Computed values

compound & space group & case & functional & remark & volume [Å3/atom] & experiment \\
\hline
BaAu2 & Cmmm & - & HSE06 & - & 28.8 & BaAu2 (P6/mmm): volume = 27.44 Å³/atom (diffraction) \\
Ga7AsSb6 & I-4m2 & - & PBEsol & - & 27.7 & - \\
C3H3ClN2O3 & P21/m & - & r2SCAN+D3(BJ) & - & 11.2 & - \\
Hf5In2Sn & I4/mmm & - & r2SCAN & - & 21.4 & - \\
Ti3MoC3N & R3m & -0.75% (10-10) biaxial strain & r2SCAN & - & 9.9 & - \\
CsSbTe2 & R3m & - & vdW-DF2 & - & 44.8 & - \\
CdTiN2 & P3m1 & - & r2SCAN & - & 12.1 & - \\
CoAl6 & R-3m & ferromagnetic & PBEsol & - & 15.0 & - \\
C10H18Br2N4S2Sn & P-1 & under uniaxial strain of -1.2% in the [010] direction & r2SCAN+D3(BJ) & - & 11.1 & unstrained C10H18Br2N4S2Sn (P-1): volume = 11.75 Å³/atom (293 K, diffraction) \\
Gd2C & R-3m & under uniaxial strain of -2% in the [0001] direction & r2SCAN & - & 23.2 & - \\
YRu2Cd3 & P6/mmm & - & HSE06 & - & 19.9 & - \\
Cd4GeSiO8 & P2/m & - & HSE06 & - & 11.2 & - \\
CH7B3O & P-1 & - & r2SCAN+D3(BJ) & - & 9.6 & - \\
Cu9InSn2 & P4/mmm & - & PET-OMat-S (machine-learned potential) & - & 14.4 & - \\
Ti3Cr3CN5 & P3m1 & - & MACE-MPA-0 (machine-learned potential) & - & 9.2 & - \\
CdZnSe2 & P3m1 & - & SevenNet-0 (machine-learned potential) & - & 26.7 & - \\
PbCd3S3Se & R3m & at 4 GPa & PET-OMAD-S (machine-learned potential) & - & 25.9 & - \\
Cu7Al & Fm-3m & - & r2SCAN+SOC & - & 11.8 & - \\
GdTlS2 & R-3m & - & MS-B86bl & - & 27.3 & - \\
Sn9Si7 & P3m1 & -1.5% (0001) biaxial strain & MACE-MPA-0 (machine-learned potential) & - & 27.9 & - \\
BaMnS2O8 & R-3 & - & r2SCAN & - & 13.0 & - \\
Ti5In & Cmmm & - & PBEsol & - & 17.2 & - \\
Nb2WVS8 & Cmmm & - & r2SCAN+rVV10 & - & 19.3 & - \\
Ru3Ir2Ni2 & R-3m & - & r2SCAN & - & 13.0 & - \\
TiIr5 & F-43m & - & LDA & - & 14.9 & - \\
Al4As3Sb & P-4m2 & - & PBEsol & - & 24.4 & - \\
MgIn & C2/m & - & MS0 & - & 23.1 & MgIn (P4/mmm): volume = 23.03 Å³/atom (diffraction) \\
IrSi2 & Fm-3m & - & BEEF-vdW & - & 15.6 & - \\
Ga2PAs & R-3m & - & optB88-vdW & - & 23.0 & - \\
Zr2PdSi2 & Immm & at 1.5 GPa & r2SCAN & - & 16.8 & - \\
Ti3CoS6 & R-3 & - & GFN1-xTB (tight binding) & doubtful: it relaxed to a cell whose proportions differ from the given one's by over 8% & 16.1 & - \\
SrCoGaO6 & P312 & - & PBEsol & - & 12.8 & - \\